| Compound | Space group | Method | Result | expt. |
|---|---|---|---|---|
| Cs₂Ba₃(P₂O₇)₂ | P2₁2₁2₁ | HSE06 | a-axis lattice constant 9.000 angstrom; lattice constant b 9.757 angstrom; lattice constant c 18.828 angstrom | a = 9.017, b = 9.606, c = 18.689 Å (296 K, diffraction, on the paper's own axes) |
| BaY₂ZnO₅ | Pnma | r2SCAN | static dielectric constant ε0 19.3 | static permittivity 15.4 (ceramic, at 10 GHz) |